Calculated properties

Measurements on bulk ZrTiO4 (alloy, Pbcn) find a band gap of 3.65 eV (diffuse reflectance at room temperature). According to r2SCAN+rVV10, the (100) face of ZrTiO₄ (Pmma) (d_slab = 7.8 Å) has a calculated smallest direct gap of 3.322 eV. As measured, bulk InN (wurtzite, P63mc) has a band gap of 0.7 eV (298 K, approximate). At the r2SCAN level, the (10-10) face of wurtzite InN (P6₃mc) (d_slab = 6.1 Å) shows a calculated smallest direct gap of 0.772 eV. At the HSE06@PBE level, a (11-20) film of KYF4 (about 8 Å thick (on the ordered crystal's own axes), with Na for the outermost K) shows a calculated smallest direct gap of 8.590 eV. Experimentally, BN (hexagonal (layered), P63/mmc) has a smallest direct gap of 6.42 eV (film, 300 K, photocurrent excitation spectroscopy). At the PBE level, the (11-20) face of w-BN (P6₃mc) (d_slab = 12.7 Å) shows a calculated smallest direct gap of 4.328 eV. Measurements on GaAlO3 (alloy, R-3c) find a band gap of 6.45 eV (film, XPS energy-loss onset). At the HSEsol level, the (100) surface of GaAlO3 (Pmn21) (6.1 Å film) (remark: doubtful: the cells may differ in a second way, such as a distortion that only some of them made, so their differences needn't come from the stated change) shows a calculated smallest direct gap of 4.540 eV. At the RPBE+D3 level, InGaSe₂ (C2/m) shows a calculated smallest direct gap of 0.908 eV. At the HSE06@PBE level, the (010) face of HfZrO₄ (Pmmn) (d_slab = 5.4 Å) shows a calculated smallest direct gap of 4.410 eV. When bulk ZnS (4H, P63mc) is measured, the band gap is 3.85 eV. At the HSE06@PBE level, the (11-20) face of 4H-ZnS (P6₃mc) (d_slab = 7.7 Å) shows a calculated smallest direct gap of 3.691 eV. Experiment gives bulk PbSe (rocksalt, Fm-3m) a smallest direct gap of 0.29 eV (300 K, direct). At the LDA (VWN) level, a 2D sheet of PbSe (Cmcm) (N = 2 layers) shows a calculated smallest direct gap of 0.992 eV. As measured, bulk CdS (P63mc) has a band gap of 2.42 eV. At the PBE0@PBE level, the (11-20) face of wurtzite CdS (d_slab = 4.2 Å) shows a calculated smallest direct gap of 3.982 eV. According to PBE, the (0001) face of β-Ge₃N₄ (d_slab = 6.2 Å) has a calculated smallest direct gap of 1.014 eV. As measured, bulk CdF2 (Fm-3m) has a smallest direct gap of 8.7 eV. According to PBE0@PBE, the (111) face of cubic CdF₂ (d_slab = 9.5 Å) has a calculated smallest direct gap of 6.187 eV. According to r2SCAN+D3(BJ)-ATM, the (11-20) face of GeSi₂C₂Sn (P3m1) (d_slab = 5.3 Å) has a calculated smallest direct gap of 0.228 eV. In the lab, Al0.5In0.5P (alloy, F-43m) shows a smallest direct gap of 2.61 eV (film, 6e+17 carriers per cm³, p-type cladding layer in laser structure, photoreflectance). According to HSE06@PBE, the (010) surface of InAlP2 (Cm) (6.0 Å film) has a calculated smallest direct gap of 1.949 eV. At the HSE03 level, the (11-20) face of Al₅P₂As₃ (R3m) (d_slab = 8.0 Å) shows a calculated smallest direct gap of 1.993 eV. At the PBEsol level, the (11-20) face of In₂NP (P3m1) (d_slab = 5.7 Å) shows a calculated smallest direct gap of 0.692 eV.